First-principles data

[optB88-vdW] (001)-oriented CoNiGeSi surface (P2_1/m), slab thickness = 5.9 Å: DOS within ~0.2 eV of E_F = 0.671 states/eV per atom
[PBEsol] B6P (R-3m), neutral V_P, P-rich case, periodic cell with 28 atoms: energy of formation = 6.56 eV
[PBE] Cd2SSe (P3m1): unit-cell parameter a = 4.287 Å, unit-cell edge length c = 6.999 Å, mass density = 5.007 g/cc, mean nearest-neighbour distance = 2.597 Å, average distance between Se and its 4 nearest neighbours = 2.663 Å
[vdW-DF-cx] γ-InSe (R3m), two-dimensional crystal, 2 layers thick: ionization energy = 5.64 eV
[LDA] (100)-oriented CoNiSi4 surface (Pmmn), slab thickness = 5.6 Å: DOS within ~0.2 eV of E_F = 0.499 states/eV per atom
[rev-vdW-DF2] H2CdO2 (P-3m1), two-dimensional crystal, 1L: calculated bandgap energy = 2.13 eV [experiment: H2CdO2 (P-3m1): band gap 4.45 eV (nanostructure, 40 nm, optical absorption)]
[MACE-MPA-0 (machine-learned potential)] CoNiTiSnO6 (R3): volume per atom = 11.1 Å³/atom
[PBEsol] (100)-oriented In2GaN3 surface (Cmc2_1), slab thickness = 5.2 Å: EA = 4.77 eV
[r²SCAN+D3(BJ)-ATM] Si3CGe2 (Cm), N substituting for C (site 1 of 2), 1 in 6: DOS within ~0.4 eV of E_F = 0.108 states/eV per atom
[PBEsol] CdHgSSe (R3m), (11-20) surface, 8.5 Å film: ionization energy = 5.64 eV
[r2SCAN] (001)-oriented PtCu2Al2 surface (C2/m), slab thickness = 13.4 Å: DOS within ~0.2 eV of E_F = 0.262 states/eV per atom
[PET-OMat-S (machine-learned potential)] (11-20)-oriented WMo2CrN4 surface (P-3m1), slab thickness = 5.6 Å: E_surf = 1.91 J m-2